Relaxed structures from a DFT study of As on Nb's site in Nb2O5 (C2/c)

They can include metastable forms and reference structures, such as a clean host or a free molecule. Learned potentials proposed many of the starting structures, and made any amorphous part.

A periodic cell (AsNb19O50, charge +2), relaxed in r2SCAN with forces of up to 0.40 eV/Å left:
70
Lattice="6.3972 -7.3394 0.0298 -7.8231 -2.4465 5.3619 -4.9713 -7.3394 -5.4214" pbc="T T T"
Nb -3.517 -10.996 -4.174
Nb -0.651 -13.476 -4.046
O -5.219 -6.729 -3.845
O -1.715 -14.994 -3.391
O -1.771 -10.084 -3.425
As -3.669 -5.961 -3.448
O -4.296 -9.474 -2.956
O 2.076 -11.799 -2.933
O -0.754 -12.431 -2.535
O -7.107 -10.045 -2.529
O -0.757 -7.537 -2.544
O -3.258 -11.771 -2.097
O 3.163 -9.409 -1.998
O -3.286 -6.909 -2.042
Nb -4.154 -13.237 -1.404
Nb -1.39 -10.921 -1.366
Nb -4.322 -8.639 -1.357
Nb -7.846 -8.515 -1.407
O -6.01 -12.78 -1.313
O 0.381 -10.177 -1.321
O -6.064 -7.799 -1.33
Nb 2.207 -6.067 -1.345
Nb -1.328 -6.013 -1.301
O 0.416 -5.292 -1.314
Nb 2.155 -10.864 -1.18
O -2.472 -9.393 -0.755
O -2.572 -14.334 -0.688
O -8.863 -11.863 -0.749
O 3.975 -6.96 -0.651
O -2.452 -4.511 -0.671
O -4.982 -5.185 -0.273
O 1.403 -2.729 -0.306
O -5.003 -10.14 -0.248
O 1.428 -7.572 -0.167
O -7.798 -14.408 0.131
O -1.538 -11.949 0.137
O -7.902 -9.476 0.152
O -1.433 -7.063 0.181
O -1.41 -2.152 0.181
O -10.794 -8.839 0.305
O -10.469 -10.259 0.546
O -3.956 -7.714 0.638
O -4.052 -12.697 0.655
O 2.483 -5.21 0.695
O -3.95 -2.772 0.656
O -6.77 -11.762 1.337
Nb -8.521 -11.01 1.303
O -0.353 -9.319 1.314
Nb -2.153 -8.602 1.339
O -6.8 -6.881 1.28
Nb -8.582 -6.182 1.31
Nb -4.988 -6.176 1.272
Nb -4.981 -11.067 1.357
Nb 1.392 -8.517 1.388
O -0.334 -4.423 1.365
Nb -2.11 -3.717 1.361
O -3.194 -10.158 1.954
O -3.163 -5.241 1.968
O -9.7 -7.625 2.133
O -5.696 -4.629 2.386
O -5.697 -9.515 2.486
O 0.688 -7.075 2.596
O -8.545 -5.144 2.801
O -2.144 -7.612 2.857
O -4.648 -6.974 3.325
O -4.646 -2.094 3.323
Nb -5.711 -3.624 3.906
Nb -2.837 -10.965 4.034
O -1.085 -10.216 3.96
Nb -2.865 -6.058 4.027

A periodic cell (AsNb47O120, charge +2), relaxed in r2SCAN with forces of up to 0.13 eV/Å left:
168
Lattice="-12.7944 0 -0.0595 -3.5454 7.3394 -10.813 -3.5454 -7.3394 -10.813" pbc="T T T"
O -7.309 0.585 -20.069
O -10.203 -0.365 -19.634
O -12.737 0.308 -19.163
O -15.654 -0.229 -18.786
O -18.184 0.407 -18.303
O -11.736 -2.08 -18.249
Nb -9.932 -1.202 -17.577
O -8.149 -0.472 -17.55
Nb -16.229 1.315 -17.559
Nb -12.697 1.267 -17.619
O -14.491 2.047 -17.581
Nb -6.423 -1.329 -17.516
O -17.362 -2.082 -16.976
O -10.953 0.361 -16.94
O -17.364 2.805 -16.935
O -13.507 -0.269 -16.511
O -7.091 2.162 -16.452
O -7.116 -2.791 -16.409
O -16.328 0.26 -16.075
O -9.934 2.738 -16.056
O -9.924 -2.173 -16.033
O -12.452 -2.784 -15.559
O -12.433 2.073 -15.56
O -6.056 -0.373 -15.544
Nb -13.481 -1.221 -14.966
Nb -10.667 -3.705 -14.882
O -15.248 -1.989 -14.9
Nb -17.046 -1.274 -14.913
O -8.855 0.462 -14.88
Nb -10.639 1.192 -14.873
Nb -7.069 1.181 -14.905
O -15.255 2.871 -14.926
Nb -17.017 3.614 -14.912
Nb -13.464 3.615 -14.929
O -8.877 -4.447 -14.849
Nb -7.09 -3.762 -14.821
O -5.268 -2.824 -14.202
O -11.663 -0.361 -14.233
O -5.277 2.083 -14.219
O -11.681 4.536 -14.238
O -14.184 0.301 -13.781
O -14.222 5.13 -13.79
O -7.788 -2.172 -13.718
O -7.791 2.725 -13.733
O -14.216 -4.667 -13.643
O -17.044 -5.181 -13.381
O -17.038 -0.296 -13.378
O -17.056 4.599 -13.383
O -10.664 -2.717 -13.344
O -10.638 2.171 -13.345
O -13.172 -2.026 -12.929
O -13.162 2.804 -12.868
O -6.77 -4.536 -12.82
O -6.759 0.359 -12.846
O -6.779 5.253 -12.833
Nb -14.243 6.132 -12.27
Nb -11.384 -6.104 -12.199
Nb -4.943 -3.643 -12.157
Nb -14.066 -3.498 -12.242
Nb -7.745 -1.187 -12.182
Nb -11.3 -1.142 -12.192
O -9.542 -0.439 -12.155
Nb -14.179 1.264 -12.23
Nb -4.965 1.266 -12.164
O -15.967 1.976 -12.224
Nb -11.375 3.725 -12.181
Nb -7.8 3.694 -12.191
O -9.581 4.432 -12.179
Nb -4.993 6.139 -12.158
Nb -7.8 -6.068 -12.127
O -9.603 -5.365 -12.145
O -15.927 -3.015 -12.131
O -12.374 0.363 -11.555
O -12.5 -4.581 -11.502
O -5.974 -2.097 -11.515
O -5.986 2.808 -11.513
O -12.4 5.256 -11.523
O -14.889 -0.316 -11.073
O -14.913 4.577 -11.093
O -8.514 -2.73 -11.032
O -8.509 2.166 -11.019
O -8.507 7.053 -11.013
O -11.445 -2.194 -10.695
O -11.364 2.726 -10.655
O -11.435 -7.059 -10.639
O -4.926 -4.645 -10.631
O -4.963 0.282 -10.631
O -4.952 5.179 -10.61
O -14.293 -6.418 -10.47
O -13.959 -2.906 -10.179
O -13.883 2.066 -10.177
O -14.009 6.843 -10.218
O -7.464 -5.244 -10.12
O -7.477 -0.36 -10.139
O -7.473 4.528 -10.138
O -10.327 -4.421 -9.496
Nb -12.115 -3.726 -9.477
Nb -8.513 -3.707 -9.496
O -3.899 -1.977 -9.463
Nb -14.913 -1.264 -9.523
Nb -5.687 -1.251 -9.455
O -10.292 0.449 -9.496
Nb -12.074 1.174 -9.503
Nb -8.503 1.181 -9.484
O -3.888 2.894 -9.458
Nb -14.892 3.617 -9.545
Nb -5.671 3.615 -9.465
O -10.267 5.354 -9.457
Nb -12.028 6.064 -9.478
Nb -8.458 6.07 -9.475
Nb -5.606 -6.163 -9.449
As -15.022 -5.992 -8.888
O -13.105 -0.374 -8.858
O -13.115 4.552 -8.862
O -6.712 -2.796 -8.823
O -6.704 2.083 -8.812
O -13.222 -5.189 -8.663
O -2.874 -4.489 -8.362
O -9.23 -2.158 -8.336
O -2.833 0.276 -8.309
O -9.227 2.721 -8.317
O -2.847 5.151 -8.296
O -12.072 -2.692 -7.982
O -12.08 2.167 -7.968
O -5.697 -5.15 -7.936
O -5.674 -0.277 -7.917
O -5.675 4.601 -7.924
O -14.597 -2.071 -7.461
O -14.595 2.804 -7.477
O -8.192 -4.497 -7.443
O -8.195 0.365 -7.44
Nb -6.407 -3.616 -6.772
O -4.597 -2.874 -6.773
Nb -12.774 -1.158 -6.796
Nb -9.216 -1.178 -6.798
O -10.998 -0.435 -6.789
Nb -6.399 1.268 -6.761
Nb -2.826 1.268 -6.776
O -4.611 1.988 -6.758
Nb -12.787 3.695 -6.804
Nb -9.224 3.709 -6.787
O -11.011 4.443 -6.805
Nb -2.825 -3.519 -6.627
O -13.821 0.366 -6.155
O -7.415 -2.07 -6.114
O -7.424 2.812 -6.103
O -9.928 -2.728 -5.641
O -3.551 -0.27 -5.589
O -9.95 2.203 -5.595
O -12.794 -2.169 -5.274
O -12.795 2.729 -5.262
O -6.395 0.289 -5.222
O -2.532 -2.801 -4.733
O -8.915 -0.344 -4.741
O -2.522 2.072 -4.705
O -5.331 -1.977 -4.064
Nb -7.121 -1.257 -4.072
O -11.724 0.446 -4.114
Nb -13.506 1.173 -4.103
Nb -9.947 1.186 -4.078
Nb -3.563 -1.211 -4.032
O -1.744 -0.363 -3.398
O -8.147 2.1 -3.389
O -4.26 0.297 -2.872
O -7.104 -0.279 -2.519
O -9.625 0.315 -2.068
O -12.465 -0.469 -1.459
O -2.432 0.365 -0.665

A periodic cell (AsNb19O50, charge +2), relaxed in HSE06 with forces of up to 0.14 eV/Å left:
70
Lattice="6.3972 -7.3394 0.0298 -7.8231 -2.4465 5.3619 -4.9713 -7.3394 -5.4214" pbc="T T T"
Nb -0.858 -13.426 -4.074
Nb -3.527 -10.937 -4.128
O -5.438 -6.844 -3.919
O -1.772 -14.963 -3.365
O -1.762 -10.063 -3.445
As -4.004 -6.164 -3.396
O 2.176 -11.917 -2.918
O -4.27 -9.496 -2.866
O -0.773 -12.427 -2.603
O -7.171 -9.998 -2.625
O -0.81 -7.543 -2.603
O -3.241 -11.817 -2.091
O -3.378 -6.973 -2.052
O 3.161 -9.46 -2.033
Nb -4.116 -13.269 -1.394
Nb -1.386 -10.901 -1.389
O 0.428 -10.297 -1.375
Nb -7.86 -8.537 -1.427
Nb 2.245 -6.085 -1.373
Nb -1.301 -6.001 -1.361
O -5.982 -12.894 -1.276
Nb -4.344 -8.708 -1.27
O -6.081 -7.906 -1.324
Nb 2.197 -10.883 -1.167
O 0.439 -5.405 -1.236
O -2.561 -14.339 -0.673
O -8.848 -11.885 -0.739
O -2.474 -9.426 -0.745
O 3.938 -6.98 -0.685
O -2.424 -4.523 -0.671
O -4.991 -10.164 -0.188
O -4.916 -5.175 -0.226
O 1.429 -2.696 -0.222
O 1.46 -7.569 -0.106
O -1.474 -11.91 0.041
O -7.836 -14.43 0.07
O -7.931 -9.5 0.083
O -1.496 -7.073 0.082
O -1.452 -2.152 0.084
O -4 -12.64 0.649
O -10.452 -10.215 0.561
O -10.766 -8.827 0.585
O -3.978 -7.697 0.625
O -3.974 -2.763 0.598
O 2.445 -5.176 0.7
O -6.753 -11.667 1.344
Nb -8.517 -11.007 1.289
O -0.375 -9.222 1.301
Nb -2.174 -8.542 1.299
O -6.73 -6.757 1.273
Nb -8.553 -6.146 1.316
Nb -4.959 -6.144 1.292
Nb -2.119 -3.703 1.32
Nb -4.94 -11.09 1.396
Nb 1.365 -8.507 1.388
O -0.342 -4.307 1.376
O -3.22 -10.084 1.952
O -3.124 -5.194 1.981
O -9.35 -7.518 2.199
O -5.639 -4.615 2.449
O -5.69 -9.524 2.518
O 0.719 -7.065 2.623
O -8.528 -5.003 2.714
O -2.171 -7.579 2.788
O -4.641 -6.99 3.322
O -4.685 -2.099 3.326
Nb -5.673 -3.626 3.931
Nb -2.801 -10.95 3.997
O -1.049 -10.264 4.012
Nb -2.841 -6.07 4.029

A periodic cell (AsNb19O50, charge +2), relaxed in DD-RSH-CAM with forces of up to 0.12 eV/Å left:
70
Lattice="6.3972 -7.3394 0.0298 -7.8231 -2.4465 5.3619 -4.9713 -7.3394 -5.4214" pbc="T T T"
Nb -0.877 -13.416 -4.076
Nb -3.528 -10.928 -4.112
O -5.454 -6.822 -3.917
O -1.779 -14.948 -3.358
O -1.756 -10.048 -3.44
As -4.023 -6.187 -3.386
O 2.191 -11.949 -2.894
O -4.258 -9.511 -2.841
O -7.193 -9.983 -2.657
O -0.789 -12.412 -2.625
O -0.823 -7.526 -2.627
O -3.244 -11.828 -2.099
O -3.4 -6.994 -2.057
O 3.161 -9.474 -2.042
Nb -4.109 -13.272 -1.393
Nb -1.384 -10.898 -1.401
O 0.434 -10.33 -1.375
Nb -7.873 -8.541 -1.435
Nb 2.257 -6.09 -1.367
Nb -1.294 -6.003 -1.374
O -5.977 -12.928 -1.274
Nb -4.347 -8.72 -1.255
O -6.092 -7.95 -1.325
Nb 2.205 -10.895 -1.168
O 0.441 -5.44 -1.231
O -2.565 -14.342 -0.665
O -8.836 -11.896 -0.732
O -2.478 -9.437 -0.738
O 3.937 -6.986 -0.681
O -2.42 -4.529 -0.672
O -4.984 -10.159 -0.168
O -4.895 -5.161 -0.196
O 1.451 -2.689 -0.195
O 1.475 -7.562 -0.084
O -7.855 -14.441 0.047
O -1.48 -11.912 0.008
O -7.957 -9.511 0.057
O -1.517 -7.083 0.051
O -1.463 -2.157 0.058
O -3.994 -12.625 0.645
O -10.456 -10.221 0.578
O -10.77 -8.845 0.623
O -3.986 -7.69 0.617
O -3.975 -2.755 0.583
O 2.441 -5.167 0.698
Nb -8.515 -11 1.283
O -0.379 -9.178 1.298
Nb -2.182 -8.53 1.281
O -6.722 -6.712 1.267
Nb -8.55 -6.132 1.307
Nb -4.95 -6.136 1.305
Nb -2.127 -3.694 1.31
O -6.748 -11.629 1.357
Nb -4.928 -11.087 1.407
Nb 1.368 -8.505 1.391
O -0.345 -4.269 1.368
O -3.224 -10.07 1.955
O -3.118 -5.18 1.988
O -9.31 -7.499 2.204
O -5.675 -9.532 2.544
O -5.623 -4.628 2.486
O 0.737 -7.069 2.639
O -8.54 -4.981 2.687
O -2.186 -7.564 2.76
O -4.638 -7.001 3.315
O -4.687 -2.109 3.321
Nb -5.661 -3.634 3.948
Nb -2.799 -10.954 3.989
O -1.042 -10.303 4.017
Nb -2.835 -6.078 4.023
